hexagonal diamond silicon, biaxial ε_∥ = -2%, (11-20) plane
functional: DFT (PBEsol)
remark: without LO-TO splitting
highest zone-center phonon frequency: 516 cm-1
measured: unstrained Si (4-layer polytype, P63/mmc): highest zone-centre phonon 516 cm⁻¹ (powder, Raman at room temperature)

β-ZrSi in Cmcm
functional: PET-OMAD-S (machine-learned potential)
remark: without LO-TO splitting
highest zone-center phonon frequency: 394 cm-1